First-principles data

According to PBE, CdAgZn<sub>2</sub> (Fm-3m, cubic) has a density of states within about 0.2 eV of the Fermi level of 0.187 states/eV per atom, a mean Fermi velocity of 15.38 10⁵ m/s, an elastic constant C11 of 105.6 GPa, an elastic constant C12 of 105.8 GPa and an elastic constant C44 of 65.49 GPa.
According to MACE-MPA-0 (machine-learned potential), Sr2AlTaO6 (P4/mmm) (on the lattice of Ba2AlTaO6) has an elastic constant C44 of 93.10 GPa, a Poisson's ratio (Hill average) of 0.211, a longitudinal speed of sound in a polycrystal of 6.189 km/s, a transverse speed of sound in a polycrystal of 3.744 km/s and an elastic Debye temperature of 518.9 K.
At the PBEsol level, MgRhGe3 (I4mm) (on the lattice of LaRhGe3) shows a density of states within about 0.2 eV of the Fermi level of 0.348 states/eV per atom, a Drude plasma energy (mean over directions) of 4.494 eV, a Drude plasma energy (in the basal plane) of 4.163 eV, a Drude plasma energy (along c) of 5.091 eV, a resistivity times mean free path, ρλ (mean over directions) of 17.23 10⁻¹⁶ Ω m² and a resistivity times mean free path, ρλ (in the basal plane) of 20.43 10⁻¹⁶ Ω m².
At the PBEsol level, ordered Ge<sub>0.375</sub>Si<sub>0.625</sub> (Amm2, orthorhombic) shows a density of 3.548 g/cm³, a mean distance to the nearest neighbour of 2.373 Å, a lattice constant a of 3.901 Å, a lattice constant b of 7.797 Å, a lattice constant c of 11.03 Å and a mean distance from the Ge site to its 4 nearest neighbours of 2.407 Å.
At the HSE06 level, CN$_4$Ta$_4$W (P3m1) shows a calculated band gap of 0.00 eV.
At the PBE level, zirconium silicate (F-43m, cubic) shows a density of 2.135 g/cm³, a mean distance to the nearest neighbour of 1.695 Å, a lattice constant a of 8.293 Å and a mean distance from the Zr site to its 4 nearest neighbours of 1.947 Å. Experiment gives ZrSiO4 (zircon, I41/amd) a density of 4.5 g/cm³ (approximate theoretical density).
According to GW (G0W0 from PBEsol), ordered ZnS<sub>0.5</sub>Se<sub>0.5</sub> (P-4m2, tetragonal) (+1.6% biaxial strain parallel to (110)) has a calculated band gap of 2.24 eV.
At the PBE+D3(BJ) level, AlBNP (P-6m2, hexagonal) ([11-20] axis strained uniaxially by +2%) (remark: doubtful: the gap is so narrow that the bands may be crossed or inverted) shows a calculated band gap of 0.14 eV.
At the GFN1-xTB (tight binding) level, cubic titanium carbide (+3% biaxial strain parallel to (111)) shows an energy relative to the unstrained cell of 25.45 meV/atom and a mean in-plane stress, positive in tension of 13.15 GPa.
At the PBEsol level, ScInAl<sub>2</sub>N<sub>4</sub> (P1, triclinic) (P1 chemical order, 67% hetero-pairs) shows an electron effective mass of 0.29 m_e.
According to SevenNet-0 (machine-learned potential), B20 cobalt monogermanide (P2<sub>1</sub>3, cubic) has a bulk modulus of 163 GPa.
At the MS2 level, a two-dimensional structure of SnGeS<sub>2</sub>Se<sub>2</sub> shows an ionization potential of 6.08 eV.
According to PBEsol, Ni3Cu2Al5 (P4/mmm) (+3% uniaxial strain along [110], other dimensions held) has an energy relative to the unstrained cell of 9.019 meV/atom and a uniaxial stress, positive in tension of 7.454 GPa.
At the r2SCAN level, PtCuAsS<sub>2</sub> (Cmc2<sub>1</sub>, orthorhombic) ([010] axis strained uniaxially by +2.4%) shows a longest distance from As to its first shell of neighbours of 2.461 Å and a mean transverse strain of -0.729 %.
According to PET-OMat-S (machine-learned potential), ordered Ga<sub>0.75</sub>Al<sub>0.25</sub>N (P3m1, trigonal) has a volume of 11.5 Å³/atom.
According to rev-vdW-DF2, a two-dimensional structure of arsenic has a calculated band gap of 1.50 eV.
At the PBEsol level, CsSnClI<sub>2</sub> (Pmmm, orthorhombic) (+1% biaxial strain parallel to (001)) shows an energy relative to the unstrained cell of 0.818 meV/atom and a mean in-plane stress, positive in tension of 0.377 GPa.
At the MACE-MPA-0 (machine-learned potential) level, KHgAs<sub>3</sub>O<sub>6</sub> (R3, rhombohedral) shows a bulk modulus of 22 GPa.
According to PBE, LaGa<sub>3</sub>Te<sub>4</sub> (I422, tetragonal) has a density of states within about 0.2 eV of the Fermi level of 0.339 states/eV per atom.
At the MACE-MPA-0 (machine-learned potential) level, CdSnO3 (Cm) (remark: without LO-TO splitting) shows a highest zone-center phonon of 685 cm-1.
According to PBE, LuNi<sub>2</sub>B (P6<sub>2</sub>22, hexagonal) has a magnetic moment of 0.00 μB/atom.
At the PET-MAD-S 1.6 (machine-learned potential) level, Mo<sub>2</sub>Al<sub>3</sub> (I4/mmm, tetragonal) shows a bulk modulus of 142 GPa.
At the PET-OMAD-S+D3(BJ) (machine-learned potential) level, ordered In<sub>0.5</sub>Ga<sub>0.5</sub>Te (R3m, rhombohedral) shows a volume of 30.1 Å³/atom.
At the PBE level, PTO (Pm-3m, cubic) (P = 20 GPa) shows a volume of 11.4 Å³/atom. When PbTiO3 (P4mm) at ambient pressure is measured, the volume is 12.68 Å³/atom (298 K, diffraction).